Experimentally, SrAu2Ge2 (I4/mmm) has a volume of 21.05 Å³/atom (diffraction). Within SevenNet-l3i5 (machine-learned potential), SrAu2Ge2 in Fmmm is found to have an average volume per atom of 22.4 Å³ per atom.

Experimentally, PbPo (Fm-3m) has a volume of 35.77 Å³/atom (diffraction). Within PET-MAD-S 1.6 (machine-learned potential), rock-salt PbPo is found to have an average volume per atom of 37.0 Å³ per atom.

AlIS in Pmn21 was studied in rVV10, where its average volume per atom equals 29.7 Å³ per atom.

As2Ba2BiPd4Sb in Cmcm was studied in DFT (PBEsol) (remark: doubtful: it relaxed to a cell whose proportions differ from the given one's by over 8%), where its average volume per atom equals 22.7 Å³ per atom.

In experiments on HoPd2Si2 (I4/mmm), the volume is 17.34 Å³/atom (diffraction). HoPd2Si2 in I4/mmm was studied in SCAN+rVV10, where its average volume per atom equals 16.5 Å³ per atom.

Within rev-vdW-DF2, O4S3SeTe4 in Cm (remark: doubtful: it relaxed to a cell whose proportions differ from the given one's by over 8%) is found to have an average volume per atom of 18.7 Å³ per atom.

Within r2SCAN meta-GGA, AlCa2GaIr2 in C2/c is found to have an average volume per atom of 20.3 Å³ per atom.

Experiment gives Cu2GaSc (Fm-3m) a volume of 14.59 Å³/atom (diffraction). Within DFT (PBEsol), Heusler Cu2GaSc is found to have an average volume per atom of 14.2 Å³ per atom.

AlCu2Nb3Rh2 in Pmm2 was studied in PET-OMAD-S (machine-learned potential), where its average volume per atom equals 14.8 Å³ per atom.

Experimentally, F6Na2Ti (P-3m1) has a volume of 13.93 Å³/atom (diffraction). Within MS0, F6Na2Ti in P-31m is found to have an average volume per atom of 12.7 Å³ per atom.

Cs4Hg4KRb3Te4 in P222 was studied in r2SCAN meta-GGA, where its average volume per atom equals 42.4 Å³ per atom.

Within DFT (PBEsol), SbAs3Ag4Se8 in R-3m is found to have an average volume per atom of 21.1 Å³ per atom.